Calculated properties

HSE06 gives Mn2AsBr (P3m1, trigonal) (under 3 GPa pressure) a net magnetization of 0.00 μ_B/atom. PBEsol gives GaAl2PAs2 (P3m1) (-1% biaxial strain in the (0001) plane) an elastic strain energy of 2.424 meV per atom and a direction-averaged in-plane stress σip (positive for tension) of -1.741 GPa. r²SCAN gives VNbN2 (P63/mmc, hexagonal) (with the lattice vectors of VMoN2) a DOS near EF (about ±0.2 eV) of 0.272 states/eV per atom. MACE-MPA-0 (machine-learned potential) predicts that Ba2ZnAsBi (Ima2, orthorhombic) (+1.6% uniaxial strain parallel to [100]) has an elastic strain energy of 1.427 meV per atom and a uniaxial stress σ (positive in tension) of 0.807 GPa. MACE-MPA-0 (machine-learned potential) predicts that ScIn2GaO6 (P-6m2, hexagonal) has a lowest optical phonon frequency at Γ (imaginary shown as negative) of 75.21 1/cm. r²SCAN gives Mn3NF12 (Im-3m, cubic) a net magnetization of 0.75 μ_B/atom. r²SCAN predicts that K2NaAsCl6 (Fm-3m, cubic) has a mean atomic volume of 27.3 Å^3/atom. HSE06@PBE predicts that K2MgZrO4 (F-43m) has a calculated E_gap of 3.40 eV. MS2 predicts that ScPb2NbO6 (Pmm2, orthorhombic) has a calculated minimum direct band gap of 2.334 eV. Experiment gives ScPb2NbO6 (alloy, Pm-3m) a band gap of 3.2 eV (optical absorption edge). PBEsol predicts that CdZnSn4O10 (Amm2, orthorhombic) (remark: doubtful) has a hole eff. mass (directional harmonic avg.) of 1.233 m0. PBEsol gives Li4AsCl (R-3m) a mean atomic volume of 18.9 Å^3/atom. LDA gives InGaP2 (P3m1, trigonal) a formation energy per atom of -0.28 eV per atom. HSE06@PBE gives Hf3SiO8 (C2/m, monoclinic) (ε_biax = +2% in the (010) plane) a calculated minimum direct band gap of 4.486 eV. HSE06 predicts that InAlAsSb (Pmm2, orthorhombic) has a calculated E_gap of 0.66 eV. PBEsol gives Ba2BiTaO6 (R-3, rhombohedral) (ε_biax = -1% in the (0001) plane) a hole eff. mass (directional harmonic avg.) of 0.404 m0. PBEsol gives CdZn3S2Te2 (Cmm2, orthorhombic) (chemically ordered, P2) an a of 8.307 Å, a lattice constant b of 8.219 Å, a c of 5.799 Å, a ρ_calc of 5.266 g/cm3 and a mean NN distance of 2.453 Å. PBE gives Al2Mo (Fm-3m, cubic) (with the lattice vectors of Al2Cu) (remark: without LO-TO splitting) a highest optical phonon frequency at Γ of 347 1/cm. PBE gives MnCuCd2 (P4/mmm) (+1.2% biaxial strain in the (001) plane) a net magnetization of 0.94 μ_B/atom. HSE06@PBE predicts that HgZnSSe (R3m) (+3% biaxial strain in the (0001) plane, other dimensions held) has a calculated minimum direct band gap of 1.038 eV. PBE gives CuO (P42/mmc) (+2.4% uniaxial strain along [001]) an a of 2.922 Å, a c of 5.285 Å, a ρ_calc of 5.856 g/cm3, a mean NN distance of 1.970 Å, a shortest O–X distance (X in the first shell) of 1.970 Å and a longest O bond length in the first coordination shell of 1.970 Å. When unstrained CuO (monoclinic, C2/c) is measured, the density is 6.4 g/cm³ (298 K). LAK predicts that TaAg (P4/nmm, tetragonal) has a DOS near EF (about ±0.2 eV) of 0.793 states/eV per atom and a mean carrier speed at the Fermi energy of 4.267 10⁵ m/s. PBE+U gives Ba2CoGa3O8 (P21, monoclinic) a highest spin moment of any atom of 3.010 μ_B. PBE0@PBE gives Li2SiO3 (Cmc21, orthorhombic) a calculated E_gap of 7.96 eV. PBEsol predicts that K4PI (R-3m, rhombohedral) has a lowest optical phonon frequency at Γ (imaginary shown as negative) of 42.52 1/cm. PBE0@PBE predicts that fluorite CaF2 (+1% uniaxial strain parallel to [001]) has a calculated minimum direct band gap of 10.21 eV. As measured, unstrained CaF2 (Fm-3m) has a smallest direct gap of 12.1 eV (far-UV reflectance). PBEsol predicts that CuGaSSe (Cc, monoclinic) (under 8 GPa pressure) has a calculated minimum direct band gap of 0.901 eV. Experiment gives CuGaSSe (I-42d) at ambient pressure an optical gap of 1.92 eV (absorption). PBEsol predicts that cubic perovskite SrTiO3 (-2% uniaxial strain parallel to [001]) has a mean atomic volume of 11.7 Å^3/atom. In experiments on unstrained SrTiO3 (Pm-3m), the volume is 11.85 Å³/atom (diffraction). PBEsol predicts that beta-Si3N4 has a mean atomic volume of 10.6 Å^3/atom. In the lab, it shows a volume of 10.40 Å³/atom (295 K, diffraction). SevenNet-l3i5+D3(BJ) (machine-learned potential) predicts that TaSbO5 (P2/m, monoclinic) has a lowest optical phonon frequency at Γ (imaginary shown as negative) of -74.38 1/cm. MACE-MPA-0 (machine-learned potential) gives Zn6S2Se3Te (P3m1, trigonal) (under +1.5% shear between [0001] and [1-100]) an elastic strain energy of 0.327 meV per atom and a shearing stress (τ) of 0.298 GPa. AM05 gives NbTiCN (R3m, rhombohedral) a mean atomic volume of 10.3 Å^3/atom. PBEsol gives hexagonal La2O3 (P-3m1, trigonal) (+3% uniaxial strain parallel to [11-20]) an a of 3.887 Å, a c of 5.996 Å, a ρ_calc of 6.746 g/cm3, a mean NN distance of 2.405 Å, a shortest La–X distance (X in the first shell) of 2.357 Å and a longest La bond length in the first coordination shell of 2.761 Å. When unstrained La2O3 (P-3m1) is measured, the density is 6.51 g/cm³ (approximate). When unstrained La2O3 (hexagonal, P-3m1) is measured, a = 3.937, c = 6.13 Å.